DFT results

According to r2SCAN+rVV10, hieratite (K2SiF6) has an atomic volume of 13.9 A^3/atom. Experimentally, it has a volume of 14.47 Å³/atom (diffraction). According to DFT (r2SCAN), TaWMo in Fmm2 has an atomic volume of 16.4 A^3/atom. At the hybrid DFT (HSE06) level, Fe8Ga7BTe8O48 in P3 shows an atomic volume of 10.5 A^3/atom. According to r2SCAN+rVV10, orthorhombic ZnSnN2 in Pna2_1 has an atomic volume of 13.3 A^3/atom. At the r2SCAN+rVV10 level, Na2HgSiTe4 in C2 (nonmagnetic calculation) shows an atomic volume of 32.0 A^3/atom. According to DFT-PBEsol, Hf6CN2 in P-31m has an atomic volume of 15.5 A^3/atom. According to DFT (r2SCAN), Cu2MgIn2S5 in C222_1 has an atomic volume of 21.5 A^3/atom. At the DFT (r2SCAN) level, Ti2AlGe3 in Amm2 shows an atomic volume of 15.8 A^3/atom. According to hybrid DFT (HSE06), CdMn16Cr7O32 in P1 has an atomic volume of 11.0 A^3/atom. At the r2SCAN+U level, In11RhMo12O48 in Cmmm shows an atomic volume of 11.9 A^3/atom. According to r2SCAN+U, Lu2Ru2O7 in Fd-3m has an atomic volume of 11.6 A^3/atom. At the DFT (r2SCAN) level, Cu2InGaTe4 in I-4 shows an atomic volume of 28.8 A^3/atom. At the r2SCAN+rVV10 level, Na2BaHgSb2 in Pmc21 shows an atomic volume of 30.8 A^3/atom. At the r2SCAN+rVV10 level, La3Pt8Ga3 in C2/m shows an atomic volume of 19.3 A^3/atom. At the DFT (r2SCAN) level, Sm3BiO6 in R-3 shows an atomic volume of 16.6 A^3/atom. According to DFT (r2SCAN), Ba6Pt3Au in P2_1/m has an atomic volume of 37.6 A^3/atom. At the r2SCAN+U level, Sr2CuF6 in Cmce shows an atomic volume of 14.9 A^3/atom. In the lab, it shows a volume of 14.88 Å³/atom (diffraction). At the DFT (r2SCAN) level, CuPtPSe2 in Cmc2_1 shows an atomic volume of 18.5 A^3/atom. At the DFT (r2SCAN) level, Y5Bi3 in Pnma shows an atomic volume of 29.7 A^3/atom. In the lab, it shows a volume of 28.87 Å³/atom (diffraction). At the DFT (r2SCAN) level, ScZr2N2 in Immm shows an atomic volume of 14.5 A^3/atom. At the r2SCAN+rVV10 level, Cs3Ca2F7 in I4/mmm shows an atomic volume of 19.8 A^3/atom. At the DFT (r2SCAN) level, Mn5Co6Ge in Immm shows an atomic volume of 11.5 A^3/atom. According to DFT (r2SCAN), LiBeN in P2_1/c has an atomic volume of 8.4 A^3/atom. In the lab, it shows a volume of 8.58 Å³/atom (diffraction). According to DFT (r2SCAN), WPd3 in Pmmm has an atomic volume of 14.9 A^3/atom. According to DFT (r2SCAN), Y2Te3 in Fddd has an atomic volume of 35.4 A^3/atom. According to DFT (r2SCAN), Mg3Al2 in P4_132 has an atomic volume of 19.6 A^3/atom. According to r2SCAN+rVV10, Tl5Te3 in I4/mcm has an atomic volume of 31.7 A^3/atom. In experiments on Tl5Te3 (I4/mcm), the volume is 31.37 Å³/atom (diffraction). At the r2SCAN+rVV10 level, Ca2CdAs2 in Cm shows an atomic volume of 24.6 A^3/atom. Measurements on Ca2CdAs2 (Cm) find a volume of 25.00 Å³/atom (296 K, diffraction). At the DFT (r2SCAN) level, L10 NiZn shows an atomic volume of 11.6 A^3/atom. Experimentally, it has a volume of 12.19 Å³/atom (diffraction). According to DFT (r2SCAN), Ca3Al2O6 in I4/mmm has an atomic volume of 11.4 A^3/atom. Experiment gives Ca3Al2O6 (Pm-3m) a volume of 13.43 Å³/atom (diffraction). According to DFT (r2SCAN), Y6CoBi2 in Imm2 has an atomic volume of 28.2 A^3/atom. At the DFT (r2SCAN) level, Sr3CaO4 in Cmmm shows an atomic volume of 16.3 A^3/atom.